Calculated properties

La3MgAlS7 in P63 by hybrid DFT (HSE06) → computed direct band gap 3.64 eV, computed energy gap including spin-orbit interaction 3.31 eV
cadmium titanium oxide Cd2TiO4 in Fd-3m by DFT (r2SCAN) → computed direct band gap 2.94 eV
lutetium copper tungsten oxide LuCuW2O8 in P2/c by DFT (r2SCAN) → computed direct band gap 1.25 eV
strontium copper oxide Sr4Cu2O7 in Cmmm by hybrid DFT (HSE06) → computed direct band gap 2.06 eV, computed energy gap including spin-orbit interaction 1.90 eV
Ag2BeSiS4 in Pc by hybrid DFT (HSE06) → computed direct band gap 3.58 eV, computed energy gap including spin-orbit interaction 3.54 eV
copper mercury gallium telluride CuHg2GaTe4 in I-42m by hybrid DFT (HSE06) → computed direct band gap 0.59 eV, computed energy gap including spin-orbit interaction 0.31 eV
rubidium lithium telluride RbLiTe in P4/nmm by hybrid DFT (HSE06) → computed direct band gap 3.12 eV
Sr2Hf3O8 in C2/m by hybrid DFT (HSE06) → computed direct band gap 6.15 eV, computed energy gap including spin-orbit interaction 5.95 eV, crystallographic density Dx 7.05 g/cm3, energy above the convex hull of competing phases 46 meV per atom
Ag2GeS3 in Cmc21 by hybrid DFT (HSE06) → computed direct band gap 1.83 eV [experiment: smallest direct gap = 2.13 eV (powder, UV-vis diffuse reflectance)]
Al2CS in I-42d by hybrid DFT (HSE06) → computed direct band gap 2.52 eV
CdInAsS in R3m by hybrid DFT (HSE06) → computed direct band gap 0.87 eV, computed energy gap including spin-orbit interaction 0.74 eV
gold scandium oxide AuScO2 in P63/mmc by hybrid DFT (HSE06) → computed direct band gap 2.97 eV, computed energy gap including spin-orbit interaction 2.71 eV
Cd2GeSiN4 in I-4 by hybrid DFT (HSE06) → computed direct band gap 2.88 eV, computed energy gap including spin-orbit interaction 2.52 eV
3R-MoSe2 by hybrid DFT (HSE06) → computed direct band gap 1.92 eV, computed energy gap including spin-orbit interaction 1.32 eV [experiment: MoSe2 (3-layer polytype, R3m): optical gap = 1.4 eV (nanostructure, 2 layers, 4 K, photoluminescence); MoSe2 (P63/mmc): smallest direct gap = 1.42 eV (bulk)]
lanthanum iridium oxide La2IrO6 in P21/c by hybrid DFT (HSE06) → computed direct band gap 2.02 eV
Pb18TiSiO22 in I4, no spin by HSE06+D3 → computed direct band gap 2.71 eV, crystallographic density Dx 9.41 g/cm3
K2RuONBr5 in Pnma by hybrid DFT (HSE06) → computed direct band gap 3.11 eV
tetragonal La2CoO4 in I4/mmm by DFT (r2SCAN) → computed direct band gap 0.63 eV, computed energy gap including spin-orbit interaction 0.61 eV
cesium tin telluride Cs2SnTe5 in I4/mcm by hybrid DFT (HSE06) → computed direct band gap 1.26 eV, computed energy gap including spin-orbit interaction 1.18 eV
Bi3(TeO6)(BO3) in P63 by hybrid DFT (HSE06) → computed direct band gap 4.14 eV
thallium neodymium sulfide Tl3NdS3 in P21/m by hybrid DFT (HSE06) (remark: 4f levels left out) → computed direct band gap 2.12 eV, computed energy gap including spin-orbit interaction 1.62 eV
LaPdBi in F-43m by r2SCANh → computed direct band gap 1.04 eV, crystallographic density Dx 9.13 g/cm3, energy above the convex hull of competing phases -119 meV per atom
CdIn2GeAs4 in I-42m by hybrid DFT (HSE06) → computed direct band gap 0.47 eV, computed energy gap including spin-orbit interaction 0.38 eV
indium gallium telluride InGaTe3 in Cc by hybrid DFT (HSE06) → computed direct band gap 1.42 eV, computed energy gap including spin-orbit interaction 1.17 eV
GaAlSb2 in I-42d by hybrid DFT (HSE06) → computed direct band gap 1.57 eV, computed energy gap including spin-orbit interaction 1.19 eV
layered perovskite Sr2Nb2O7 in Cmc21 by DFT (r2SCAN) → computed direct band gap 3.37 eV [experiment: band gap = 4.0 eV (layered perovskite)]
BaZn2O3 in Pna21 by hybrid DFT (HSE06) → computed direct band gap 3.57 eV
ZnGa2GeN4 in Pmn21 by hybrid DFT (HSE06) → computed direct band gap 3.23 eV [experiment: ZnGa2GeN4 (alloy, P63mc): band gap = 3.02 eV]
CaSbO3 in R3 by hybrid DFT (HSE06) → computed direct band gap 3.53 eV
NaZnF3 in Pnma by hybrid DFT (HSE06) → computed direct band gap 6.45 eV
CuSeCN in R3m by hybrid DFT (HSE06) → computed direct band gap 3.33 eV, computed energy gap including spin-orbit interaction 3.06 eV
Ag2HgGeTe4 in I-4 by hybrid DFT (HSE06) → computed direct band gap 0.55 eV